DFT results

Calculations on LaNiRhGe2 in P4/nmm with DFT (PBE) yield a volume of 17.9 A^3/atom.
Calculations on NiCu9 in P-6m2 (-2% uniaxial strain along [11-20]) with DFT (PBEsol) yield an average strain perpendicular to the loading direction of 0.581 %.
Calculations on BaSi (barium monosilicide) in Cmcm (+3% biaxial strain in the (001) plane) with DFT (PBEsol) yield a D(E) averaged from about 0.2 eV below to about 0.2 eV above EF of 0.409 states/eV per atom, a strain-induced change in total energy of 12.85 meV atom⁻¹ and an average in-plane stress (tensile positive) of 2.172 GPa.
With SCAN, we obtain for Mn6Pt5Cu in Pmmm a net spin moment of 2.24 μ_B/atom.
Calculations on WVS2Se2 in P3m1 (+2% biaxial strain in the (0001) plane) with PBE+D3(BJ) yield a net spin moment of 0.13 μ_B/atom.
With r2SCAN meta-GGA, we obtain for Ba2MgCr3O9 in Fmm2 a net spin moment of 0.40 μ_B/atom.
Calculations on LuAlO3 (lutetium orthoaluminate) in Imma (+4.5% shear strain between [100] and [010]) with DFT (PBEsol) yield a computed min. direct gap of 4.543 eV.
With CHGNet 0.3.0 (machine-learned potential), we obtain for Y2Sc2AlIn3N8 in P2 (-1.5% uniaxial strain along [001]) a strain-induced change in total energy of 1.330 meV atom⁻¹ and a uniaxial stress (tension positive) of -2.280 GPa.
With rev-vdW-DF2, we obtain for CrSe2 (chromium diselenide) in P-3m1 a net spin moment of 0.73 μ_B/atom.
With DFT (PBEsol), we obtain for CoP (cobalt monophosphide) in P6_3/mmc an enthalpy of formation of -0.60 eV atom⁻¹. As measured, CoP (Pnma) has a formation enthalpy of -35 kcal/mol (298 K).
With DFT (PBEsol), we obtain for SnSi2O6 in C2/c a static dielectric constant of 7.1.
Calculations on YInAlN3 in P2_1 (+3.6% shear strain between [100] and [010]) with DFT (PBEsol) yield an effective mass of electrons of 0.37 m₀.
With MACE-MPA-0 (machine-learned potential), we obtain for Li2SrTa2S7 in I4/mmm (remark: doubtful: it relaxed to a cell whose proportions differ from the given one's by over 8%) a lowest zone-center optical phonon frequency (negative if imaginary) of -95.38 cm^-1.
With r2SCAN meta-GGA, we obtain for B2Al3P4As in R3m a lowest zone-center optical phonon frequency (negative if imaginary) of 67.77 cm^-1.
Calculations on rhombohedral Ba2BiTaO6 with PBE0@PBE yield a computed band gap of 4.40 eV. Experimentally, Ba2BiTaO6 (R-3) has a band gap of 3.2 eV (film, 40 nm, optical absorption).
With GFN1-xTB (tight binding), we obtain for ordered AlP0.25As0.75 in Pmm2 (-1.6% biaxial strain in the (001) plane) a strain-induced change in total energy of 3.059 meV atom⁻¹ and an average in-plane stress (tensile positive) of -1.463 GPa.
Calculations on wurtzite aluminium antimonide in P6_3mc (-1.5% biaxial strain in the (0001) plane) with DFT (PBEsol) yield a lattice constant a of 4.283 angstrom, a lattice constant c of 7.216 angstrom, a density of 4.308 g/cm3, a mean NN distance of 2.644 angstrom, a shortest bond length from Sb to its first coordination sphere of 2.644 angstrom and a first-shell Sb bond distance (max.) of 2.673 angstrom. As measured, unstrained AlSb (F-43m) has a density of 4.26 g/cm³ (300 K).
Calculations on zinc-blende GaSb in F-43m (+2% biaxial strain in the (001) plane) with DFT-LDA yield a strain-induced change in total energy of 5.700 meV atom⁻¹ and an average in-plane stress (tensile positive) of 1.606 GPa.
Calculations on a sheet of SnGeS2Se2 (-1% uniaxial strain along a shortest lattice vector) with MACE-MPA-0 (machine-learned potential) yield a strain-induced change in total energy of 0.685 meV atom⁻¹ and a uniaxial stress (tension positive) of -0.573 N/m.
Calculations on α-germanium with PBE+SOC (remark: doubtful) yield a D(E) averaged from about 0.2 eV below to about 0.2 eV above EF of 0.017 states/eV per atom.
Calculations on BaSrHf2O6 in P4/mmm (+2% biaxial strain in the (001) plane) with DFT (PBE) yield an effective mass of electrons of 0.50 m₀.
Calculations on ordered AlAs0.75Sb0.25 in R3m with DFT-LDA (remark: doubtful: it includes the strain energy of another functional's geometry) yield an enthalpy of formation of -0.35 eV atom⁻¹.
With PBE+D3(BJ), we obtain for ordered Mo0.25W0.75Te2 in Pm (-3.6% uniaxial strain along [100], other dimensions held) a D(E) averaged from about 0.4 eV below to about 0.4 eV above EF of 0.281 states/eV per atom, a strain-induced change in total energy of 17.68 meV atom⁻¹ and a uniaxial stress (tension positive) of -6.572 GPa.
Calculations on AgZr2 in I4/mmm with DFT-LDA yield a volume of 20.0 A^3/atom. Measurements on AgZr2 (I4/mmm) find a volume of 21.08 Å³/atom (diffraction).